First-principles data

LAK gives HfZr₂SnO₈ (Amm2) a theoretical band gap of 3.86 eV. DFT-PBEsol gives Co₂Ni₂SiGe (Pm) (uniaxially strained by +1.5% along [001]) a volume of 10.9 Å³/atom. PBE+D3(BJ) predicts that Al3B5As8 (Pm) (at 3 GPa) has a theoretical band gap of 0.00 eV. DFT-r2SCAN predicts that ordered Sn₀.₂₅Si₀.₇₅C (P4̄3m) (uniaxially strained by +1.6% along [111]) (remark: without LO-TO splitting) has a highest zone-center phonon of 798 cm-1. DFT-PBE gives BC₂N (Pmm2) (remark: doubtful: it includes the strain energy of another functional's geometry) a formation energy of -0.16 eV/atom. DFT (LDA) predicts that Y3C2Br (P-3m1) (-0.75% biaxial strain in the (0001) plane) has a lowest optical phonon at the zone centre (negative if imaginary) of -239.8 cm⁻¹. rev-vdW-DF2 predicts that SbB₃N₄ (Pmm2) has a formation energy of -0.09 eV/atom. As measured, W0.5Mo0.5S2 (alloy, P63/mmc) has a band gap of 1.4 eV (photoluminescence at ambient conditions). HSE06@PBE predicts that ordered W₀.₅Mo₀.₅S₂ (P3̄m1) has a theoretical band gap of 1.39 eV. DFT-PBEsol gives HfTa₃ (Cmmm) (uniaxially strained by +3% along [001]) a longest distance from Ta to its first shell of neighbours of 3.470 Å and a mean transverse strain of -0.952 %. rev-vdW-DF2 predicts that GeSiCSn (R3m) has a volume of 18.3 Å³/atom. r2SCAN+rVV10 gives HfSnS₂Se₂ (P3m1) ((0001) in-plane biaxial strain of -1%) a theoretical band gap of 0.43 eV. DFT-PBE predicts that ordered Cd₀.₂₅Zn₀.₇₅O (Pm) (at the lattice parameters of MgZn₃O₄) has a mean distance to the nearest neighbour of 1.964 Å and a mean distance from the Cd site to its 4 nearest neighbours of 2.140 Å. PET-OMat-S (machine-learned potential) predicts that NbSiC₂ (P3m1) has a shear modulus (Hill average) of 60.26 GPa, a Young's modulus (Hill average) of 163.2 GPa, an elastic constant C11 of 317.6 GPa, an elastic constant C12 of 100.4 GPa, an elastic constant C13 of 117.2 GPa and an elastic constant C33 of 382.8 GPa. DFT-PBEsol gives La2Co2AlAs (P4mm) (+1% biaxial strain in the (001) plane) a magnetic moment of 0.17 μB/atom. GFN1-xTB (tight binding) predicts that 3C-carborundum ((111) in-plane biaxial strain of -2%) has an energy relative to the unstrained cell of 14.37 meV/atom and a mean in-plane stress, positive in tension of -10.52 GPa. DFT-PBE predicts that ordered CdSe₀.₅S₀.₅ (P4̄m2) ((001) in-plane biaxial strain of +1.5%) has a lattice constant a of 4.341 Å, a lattice constant c of 5.922 Å, a density of 4.997 g/cm³, a mean distance to the nearest neighbour of 2.608 Å, a shortest distance from Se to its first shell of neighbours of 2.669 Å and a longest distance from Se to its first shell of neighbours of 2.669 Å.